At the GGA-PBE level, tetragonal Ni₃Zr₂Pb₂O₈ (space group I4/mmm, tetragonal) shows a density of states within about 0.4 eV of the Fermi level of 0.284 states/eV per atom, a spin polarisation near the Fermi level of -14.47 % and a largest spin moment on one atom of 0.472 μB.
At the GFN1-xTB (tight binding) level, orthorhombic ReMo₂WS₈ (space group Pmm2, orthorhombic) (+1.5% uniaxial strain along [001]) (remark: doubtful: the average over energy may be far from the value at the Fermi level itself, and can even change the other way) shows a density of states within about 0.4 eV of the Fermi level of 0.230 states/eV per atom.
At the PBEsol+D3(BJ) level, NaO (space group P4/mmm) shows a density of states within about 0.4 eV of the Fermi level of 0.511 states/eV per atom.
At the DFT-LDA level, trigonal Mo₄WZrN₆ (space group P3m1, trigonal) (+3% uniaxial strain along [1-100]) shows a density of states within about 0.4 eV of the Fermi level of 0.437 states/eV per atom.
At the r2SCAN+rVV10 level, monoclinic NbW₃S₄Te₄ (space group Pm, monoclinic) (-1.2% biaxial strain in the (010) plane) shows a density of states within about 0.4 eV of the Fermi level of 0.316 states/eV per atom.
According to r2SCAN+rVV10, tetragonal SbNiO₃ (space group P4mm, tetragonal) has a density of states within about 0.4 eV of the Fermi level of 0.335 states/eV per atom.
At the DFT-LDA level, HfW3O8 (space group P2/m) shows a density of states within about 0.4 eV of the Fermi level of 0.368 states/eV per atom.
At the r²SCAN level, trigonal GeBiGa₃Te₇ (space group P3m1, trigonal) (+0.75% biaxial strain in the (0001) plane) (remark: doubtful: the average over energy may be far from the value at the Fermi level itself, and can even change the other way) shows a density of states within about 0.4 eV of the Fermi level of 0.289 states/eV per atom.
At the SCAN level, K3NaCuCl6 (space group R-3m) shows a density of states within about 0.4 eV of the Fermi level of 0.236 states/eV per atom and a largest spin moment on one atom of 0.564 μB.
At the DFT-LDA level, rhombohedral FeLaS₃ (space group R3m, rhombohedral) (at 6 GPa) shows a density of states within about 0.4 eV of the Fermi level of 0.743 states/eV per atom and a largest spin moment on one atom of 1.730 μB.
According to r²SCAN, hexagonal Ni₆ZrSi₆ (space group P6/mmm, hexagonal) (-0.75% uniaxial strain along [0001]) has a density of states within about 0.4 eV of the Fermi level of 0.522 states/eV per atom, an energy relative to the unstrained cell of 0.870 meV/atom and a uniaxial stress, positive in tension of -3.235 GPa.
According to GGA-PBEsol, trigonal NbZr₃Hf₂N₆ (space group P3m1, trigonal) has a density of states within about 0.4 eV of the Fermi level of 0.285 states/eV per atom.
At the GGA-PBEsol level, tetragonal manganese monoxide (MnO) (space group I-4m2, tetragonal) (remark: doubtful) shows a density of states within about 0.4 eV of the Fermi level of 0.059 states/eV per atom.
At the GGA-PBE level, monoclinic Al₃In₂CuO₈ (space group Cm, monoclinic) (+1.6% biaxial strain in the (001) plane) (remark: doubtful) shows a density of states within about 0.4 eV of the Fermi level of 0.112 states/eV per atom and a spin polarisation near the Fermi level of -23.97 %.
At the GGA-PBE level, monoclinic NbTi₂ZrSi₈ (space group Pm, monoclinic) shows a density of states within about 0.4 eV of the Fermi level of 0.361 states/eV per atom.
At the GGA-PBEsol level, tetragonal InMnNi₂ (space group P4₂/mmc, tetragonal) shows a density of states within about 0.4 eV of the Fermi level of 0.695 states/eV per atom, a spin polarisation near the Fermi level of -27.03 % and a largest spin moment on one atom of 3.598 μB. As measured, InMnNi2 (Fm-3m) has an ordered moment of 3.7 μB (for Mn, 15 K, XMCD).
According to WC, trigonal Nb₃ZrHf₂N₆ (space group P3m1, trigonal) (-1% biaxial strain in the (0001) plane) has a density of states within about 0.4 eV of the Fermi level of 0.370 states/eV per atom.
At the GGA-PBE level, monoclinic Pd₂Pt₂GeSi (space group Cm, monoclinic) (+2.4% uniaxial strain along [010]) shows a density of states within about 0.4 eV of the Fermi level of 0.354 states/eV per atom.
According to GGA-PBEsol, orthorhombic Nb₃CaBa₂O₉ (space group Cmmm, orthorhombic) (+2% uniaxial strain along [100]) has a density of states within about 0.4 eV of the Fermi level of 0.239 states/eV per atom, an energy relative to the unstrained cell of 3.375 meV/atom and a uniaxial stress, positive in tension of 4.116 GPa.
According to GGA-PBE, ZrRuP (space group Pnma) has a density of states within about 0.4 eV of the Fermi level of 0.553 states/eV per atom.
At the optB88-vdW level, monoclinic Mo₃NbS₃Se₂Te₃ (space group Pm, monoclinic) (remark: doubtful) shows a density of states within about 0.4 eV of the Fermi level of 0.299 states/eV per atom.
At the GGA-PBE level, NbZrTi2O8 (space group I-4m2) shows a density of states within about 0.4 eV of the Fermi level of 0.237 states/eV per atom, a spin polarisation near the Fermi level of 30.43 % and a largest spin moment on one atom of 0.492 μB.
At the PBE+U level, monoclinic NbV₂TiO₈ (space group Pm, monoclinic) (+3% uniaxial strain along [001]) shows a density of states within about 0.4 eV of the Fermi level of 0.147 states/eV per atom, a spin polarisation near the Fermi level of 61.07 % and a largest spin moment on one atom of 1.432 μB.
According to r²SCAN, Zr2Mo5CrN8 (space group P2/m) (at 3 GPa) has a density of states within about 0.4 eV of the Fermi level of 0.442 states/eV per atom.